DFT results

Calculations on K2MgSiTe4 (I-4, tetragonal) with PBEsol yield a density of 3.731 g/cm³, a mean distance to the nearest neighbour of 2.814 Å, a lattice constant a of 8.027 Å, a lattice constant c of 8.855 Å and a mean distance from the K site to its 4 nearest neighbours of 3.572 Å.

Calculations on dipotassium cyanamide (C2/m, monoclinic) with HSE06 yield a volume of 18 Å³ per atom.

With PBEsol, we obtain for CdZn3SeTe3 (R3m, rhombohedral) (pressure: 8 GPa) a lowest optical phonon at the zone centre (negative if imaginary) of 17.67 cm⁻¹.

With LDA, we obtain for Cu4Sn (I4/m, tetragonal) a density of states within about 0.2 eV of the Fermi level of 0.260 states/eV per atom.

Calculations on MgCd2SeSTe (Cm, monoclinic) ((001)-plane biaxial strain: +3%) with r2SCAN yield a lowest optical phonon at the zone centre (negative if imaginary) of 50.73 cm⁻¹.

With PBEsol, we obtain for MoPt2 (Immm, orthorhombic) (uniaxial strain ∥ [100]: -1%) a volume of 15 Å³ per atom. Measurements on unstrained MoPt2 (Immm) find a volume of 14.77 Å³/atom (diffraction).

Calculations on Rb3K3Hg3TeSe2 (Imm2, orthorhombic) with r2SCAN yield a mean distance from Se to its 8 nearest neighbours of 3.510 Å.

Calculations on InTiPt6 (P4/mmm, tetragonal) with PBEsol yield a density of states within about 0.2 eV of the Fermi level of 0.530 states/eV per atom, a shear modulus (Hill average) of 94.54 GPa, a Young's modulus (Hill average) of 251.1 GPa, an elastic constant C11 of 344.8 GPa, an elastic constant C12 of 196.4 GPa and an elastic constant C13 of 193.3 GPa.

With r2SCAN, we obtain for NiAgSn (I4/mmm, tetragonal) a lowest optical phonon at the zone centre (negative if imaginary) of 72.35 cm⁻¹.

Calculations on VTiSiC3 (P3m1, trigonal) (pressure: 6 GPa) with HSE06 yield a volume of 11 Å³ per atom.

Calculations on Cd2SeTe (I-42d) (at 1.5 GPa) with bond-order (force field) yield a volume of 30 Å³ per atom.

With HSE06, we obtain for Sr2Fe2OSe2F2 (I4/mmm, tetragonal) (pressure: 8 GPa) a magnetic moment of 0.9 μB per atom.